Calculated properties

PBE run on MoP (space group P-6m2), at 10 GPa finished: lattice parameter along the a axis = 3.187 Å, lattice parameter c = 3.168 Å, crystallographic density Dx = 7.565 g/cm^3, mean nearest-neighbour distance = 2.428 Å, minimum first-shell distance around Mo = 2.428 Å, maximum distance from Mo to its first-shell neighbors = 2.428 Å; vs experimental value: MoP (WC type, hexagonal, P-6m2) at ambient pressure: a = 3.23, c = 3.207 Å; MoP (hexagonal, P-6m2) at ambient pressure: density 7.34 g/cm³ (298 K)
PET-MAD-S 1.6 (machine-learned potential) run on antiperovskite Y3InC finished: formation energy per atom = -0.72 eV/atom
SCAN run on TaMoS4 (tantalum molybdenum sulfide) (space group #187), sheared by +2.25% between the [1-100] and [11-20] axes finished: density of states N(E) averaged over approximately EF ± 0.2 eV = 0.374 states/eV per atom
vdW-DF-cx run on Be5Zn intermetallic (space group #191) finished: calculated electronic band gap = 0.00 eV
PBE run on body-centered cubic nickel finished: crystallographic density Dx = 8.877 g/cm^3, mean nearest-neighbour distance = 2.425 Å, lattice parameter along the a axis = 2.800 Å, mean Ni-site bond distance (CN = 8) = 2.425 Å; vs experimental value: Ni (Fm-3m): density 8.91 g/cm³ (300 K, bulk); Ni (bcc, Im-3m): a = 2.82 Å (film, for GaAs(001), epitaxial on GaAs(001), grown at 170 K)
PBEsol run on ordered Cd0.5Zn0.5Se0.5Te0.5 (space group #160), at the lattice parameters of PbZnSeTe finished: density of states N(E) averaged over approximately EF ± 0.2 eV = 0.381 states/eV per atom, mean Fermi velocity ⟨vF⟩ = 4.181 10⁵ m/s
PBE run on PdNiSi4 (palladium nickel silicide) (space group #166) finished: bulk modulus K = 133 GPa
SevenNet-l3i5 (machine-learned potential) run on Cd3BN3 (space group #123), [100] axis strained uniaxially by +1% finished: mean atomic volume = 14.1 Å³/atom
PBE run on VMo2As (vanadium molybdenum arsenide) (space group #121) finished: mean atomic volume = 15.0 Å³/atom
PBEsol run on VMo3C2 (vanadium molybdenum carbide) (space group #7), (001) plane strained biaxially by -1% finished: maximum distance from Mo to its first-shell neighbors = 2.114 Å, (001) out-of-plane strain = 0.864 %
PBEsol run on ordered In0.2Ga0.8P0.4Sb0.6 (space group #160) finished: density of states N(E) averaged over approximately EF ± 0.2 eV = 0.032 states/eV per atom
PBE run on ordered Na0.5Li0.5NbO3 (space group #146) finished: mean atomic volume = 12.4 Å³/atom
HSE06@PBE run on spinel cadmium indium oxide finished: calculated electronic band gap = 2.42 eV
WC run on rutile iron difluoride (space group #136), (001) plane strained biaxially by +2% finished: calculated electronic band gap = 0.40 eV
HSE06@PBE run on Ca6N2SbAs (space group Fm-3m) finished: calculated lowest direct bandgap = 1.566 eV
GFN1-xTB (tight binding) run on ordered W0.75Mo0.25S2 (space group #187), (0001) plane strained biaxially by -2.25% finished: calculated lowest direct bandgap = 1.390 eV; vs experimental value: W0.75Mo0.25S2 (alloy, P63/mmc): optical gap 1.9 eV (1 layer, reflectance contrast at room temperature)